| crystal | symmetry | case | method | remark | result | measured |
|---|---|---|---|---|---|---|
| Ge3Si3N8 | Imm2 | - | PBE | - | conduction-band effective mass 0.38 mₑ | - |
| NiO | P42/mmc | on the lattice of CuO | LDA | - | maximum local spin moment 0.000 Bohr magnetons | unstrained NiO (rock salt, Fm-3m): ordered moment = 2 μB (for Ni) |
| MgSnO3 | R32 | - | SevenNet-l3i5 (machine-learned potential) | - | single-crystal elastic constant C44 69.41 GPa; Poisson's ratio (Hill) 0.287; aggregate compressional wave velocity V_P 6.641 km/s; transverse wave speed c_T in a polycrystalline solid 3.631 km/s; Debye temperature derived from elastic moduli 530.9 K | - |
| CdCl2-type CoCl2 | - | +1.6% strain applied along the [11-20] axis | LDA | - | magnetic moment per atom 1.00 μB per atom | - |
| Ag4BaN2 | I41/amd | - | SCAN | doubtful: it includes the strain energy of another functional's geometry | formation energy from the elements 0.29 eV per atom | - |
| ScInAl2N4 | P4/mmm | - | PET-OMat-S (machine-learned potential) | without LO-TO splitting | ω_max(Γ) 728 1/cm | - |
| CdZn2Se3 | P3m1 | +0.5% uniaxial strain along [11-20] | Stillinger-Weber (force field) | - | total energy per atom referenced to zero strain 0.171 meV/atom; tension-positive uniaxial stress 0.448 GPa | - |
| LaAg2Al3 | P6/mmm | - | PBEsol | - | V/N 19.4 Å³ per atom | - |
| HfTiN2 | P4/mmm | external pressure of 10 GPa | WC | - | calculated band gap 0.00 eV | - |
| MgZnO2 | P3m1 | +3% (0001) biaxial strain | LDA | - | calculated minimum direct energy gap 1.628 eV | MgZnO2 (alloy, P63mc): band gap = 4.5 eV (film) |
| SnSSe | P3m1 | P3m1-ordered, unlike-pair fraction 10% | r²SCAN+D3(BJ) | - | V/N 24.6 Å³ per atom | - |
| GeSc2SeTe3 | Imm2 | -3.6% equibiaxial strain in (001), other strain components zero | PBE | - | total energy per atom referenced to zero strain 34.64 meV/atom; average of the two in-plane principal stresses (tension taken as positive) -5.993 GPa | - |
| Ru4GeSi3 | R3 | - | revTPSS | doubtful: the gap is so narrow that the bands may be inverted | conduction-band effective mass 1.20 mₑ | - |
| La2TiGaO6 | P4/mmm | - | MACE-MPA-0 (machine-learned potential) | - | bulk modulus B 195 GPa | - |
| monoclinic Ga2S3 | - | - | PBE | - | mass density 3.422 g/cm^3; length of lattice vector a 6.513 Å; unit-cell parameter b 11.46 Å; c lattice constant 6.465 Å; interaxial angle β in the conventional cell 108.6 degrees; average S-site bond length (first coordination sphere) 2.334 Å | density = 3.7 g/cm³ (monoclinic, 298 K), a = 11.121, b = 6.409, c = 7.012 Å (powder, synchrotron X-ray diffraction, on the paper's own axes) |
| YNbO4 | I-4m2 | - | PBEsol | without LO-TO splitting | ω_max(Γ) 688 1/cm | YNbO4 (M fergusonite (monoclinic), C2/c): highest zone-centre phonon = 815 cm⁻¹ (powder, Raman-active modes only, Raman spectroscopy) |
| GaSiGe2 | P2 | - | LDA | - | V/N 17.1 Å³ per atom | - |
| WMo3Si8 | C2/m | +1.6% (001) biaxial strain | r²SCAN | - | density of states N(E) averaged over approximately E_F ± 0.4 eV 0.106 states/eV per atom; total energy per atom referenced to zero strain 10.91 meV/atom; average of the two in-plane principal stresses (tension taken as positive) 8.034 GPa | - |
| fcc Ni | - | - | PBE | - | density of states N(E) averaged over approximately E_F ± 0.2 eV 1.659 states/eV per atom; Fermi velocity averaged over the Fermi surface 2.868 10⁵ m/s; spin polarization ratio near the Fermi energy -79.17 %; maximum local spin moment 0.722 Bohr magnetons | ordered moment = 0.6 μB (for Ni, reduced to saturation at 0 K) |
| Ga3Al2As3Sb2 | I-4m2 | - | CHGNet 0.3.0+D3(BJ) (machine-learned potential) | without LO-TO splitting | ω_max(Γ) 228 1/cm | - |
| ZrW2TiSi4 | Pmm2 | +1% equibiaxial strain in (100), other strain components zero | SevenNet-0 (machine-learned potential) | - | total energy per atom referenced to zero strain 4.766 meV/atom; average of the two in-plane principal stresses (tension taken as positive) 4.557 GPa | - |
| GeSnS2Se2 | - | sheet, -1.2% uniaxial strain along a shortest lattice vector | r²SCAN | - | electron affinity (EA) 5.56 eV | - |
| LaRu3Si2 | P6/mmm | - | PBE | - | V/N 17.0 Å³ per atom | LaRu3Si2 (P63/m): volume = 16.55 Å³/atom (diffraction) |
| RuCuAl6 | P-6m2 | - | LDA | - | mass density 4.588 g/cm^3; mean nearest-neighbour distance 2.468 Å; length of lattice vector a 4.237 Å; c lattice constant 7.603 Å; ⟨d_NN⟩ (Ru site, 11-fold coordination) 2.628 Å | - |